DFT results

DFT-r2SCAN run on orthorhombic Ge2SnSiO8 (space group Pmmm, #47) finished: cell volume per atom = 10 Å3/atom
MS-B86bl run on orthorhombic ordered Al0.25Ga0.75N (space group Pmm2, #25) (remark: doubtful: the cell isn't fully relaxed) finished: cell volume per atom = 11 Å3/atom
DFT-r2SCAN run on Rh4NiAuZn6 (space group I4/mmm) finished: cell volume per atom = 13 Å3/atom
DFT-HSE06 run on tetragonal ZnHf4In5 (space group P4/mmm, #123) finished: cell volume per atom = 21 Å3/atom
PET-OMat-S (machine-learned potential) run on La4InGa3O12 (space group P-1) finished: cell volume per atom = 13 Å3/atom
DFT-PBEsol run on trigonal BaLuP2O8 (space group P-3m1, #164), (0001) in-plane biaxial strain of +2% finished: cell volume per atom = 16 Å3/atom
DFT-PBEsol run on trigonal In5GaSb5As (space group P3m1, #156), (0001) in-plane biaxial strain of -0.75% finished: cell volume per atom = 32 Å3/atom
CHGNet 0.3.0 (machine-learned potential) run on tetragonal TiNbO4 (space group I-4m2, #119) finished: cell volume per atom = 13 Å3/atom
DFT-PBEsol run on cubic Ti3GaC (space group Pm-3m, #221) finished: cell volume per atom = 14 Å3/atom
MACE-MPA-0 (machine-learned potential) run on HfNbCSi (space group R3m) finished: cell volume per atom = 15 Å3/atom
SevenNet-l3i5 (machine-learned potential) run on monoclinic GaAsO4 (gallium(III) arsenate) (space group P2_1/c, #14) finished: cell volume per atom = 10 Å3/atom; vs observed: GaAsO4 (P3121): volume 13.61 Å³/atom (173 K, diffraction)
SevenNet-l3i5 (machine-learned potential) run on rhombohedral Al2B3P4As (space group R3m, #160), (0001) in-plane biaxial strain of -2% finished: cell volume per atom = 15 Å3/atom
PET-OMat-S (machine-learned potential) run on orthorhombic Y2Ni8SiGe (space group Immm, #71) finished: cell volume per atom = 14 Å3/atom
Stillinger-Weber (force field) run on trigonal Cd5ZnS3Se3 (space group P3m1, #156), (10-10) in-plane biaxial strain of -0.75% finished: cell volume per atom = 25 Å3/atom
r2SCAN0 run on VN (space group I41md) finished: cell volume per atom = 8 Å3/atom; vs observed: VN (Fm-3m): volume 8.82 Å³/atom (293 K, diffraction)
DFT-r2SCAN run on hexagonal Mo4CrAlN2 (space group P-6m2, #187) finished: cell volume per atom = 13 Å3/atom
DFT-PBEsol run on V5W2Cr (space group I4/mmm) finished: cell volume per atom = 13 Å3/atom
DFT-r2SCAN run on trigonal BaMnOsO6 (space group P312, #149) finished: cell volume per atom = 14 Å3/atom
PET-OMat-S (machine-learned potential) run on triclinic Rh4Ir6NiRu (space group P-1, #2) finished: cell volume per atom = 14 Å3/atom
DFT-r2SCAN run on Sc6Ru4FeCo (space group P4/mmm), +1% uniaxial strain along [100] (remark: doubtful) finished: cell volume per atom = 16 Å3/atom
MACE-MPA-0 (machine-learned potential) run on orthorhombic Hf3InO (space group Cmcm, #63), (001) in-plane biaxial strain of +3% finished: cell volume per atom = 18 Å3/atom
rVV10 run on triclinic C6H8N10O10 (space group P-1, #2), at p = 6 GPa finished: cell volume per atom = 8 Å3/atom; vs observed: C6H8N10O10 (P-1) at ambient pressure: volume 10.11 Å³/atom (173 K, diffraction)
PET-OMAD-S (machine-learned potential) run on Nb2PtPd3 (space group Pmm2), +1.5% biaxial strain in the (100) plane finished: cell volume per atom = 16 Å3/atom
DFT-PBEsol run on cubic Cu3AsS4 (space group P-43m, #215), uniaxial strain ∥ [001]: +2% finished: cell volume per atom = 18 Å3/atom; vs observed: unstrained Cu3AsS4 (Pmn21): volume 18.37 Å³/atom (diffraction)
MACE-MPA-0 (machine-learned potential) run on Zn3Hg3Se5Te (space group P3m1) finished: cell volume per atom = 28 Å3/atom
DFT-PBEsol run on Cd3InTa2Pd18 (space group I4mm) finished: cell volume per atom = 15 Å3/atom
r2SCAN+D3(BJ) run on trigonal Ga5Al3TeSe7 (space group P3m1, #156), at p = 3 GPa finished: cell volume per atom = 23 Å3/atom
DFT-PBEsol run on trigonal ZnIrBr6 (space group P3, #143) finished: cell volume per atom = 26 Å3/atom
PET-OMat-S+D3(BJ) (machine-learned potential) run on triclinic HfZr2PtSe8 (space group P1, #1) finished: cell volume per atom = 23 Å3/atom
MACE-MPA-0 (machine-learned potential) run on cubic UV2 (space group Fd-3m, #227), uniaxial strain ∥ [001]: +3% finished: cell volume per atom = 16 Å3/atom
DFT-r2SCAN run on orthorhombic Lu2Cu2SrPbS6 (space group Amm2, #38), uniaxial strain ∥ [100]: +0.75% finished: cell volume per atom = 21 Å3/atom
DFT-r2SCAN run on hexagonal Nb4InGaC2 (space group P-6m2, #187), (0001) in-plane biaxial strain of -0.8% finished: cell volume per atom = 15 Å3/atom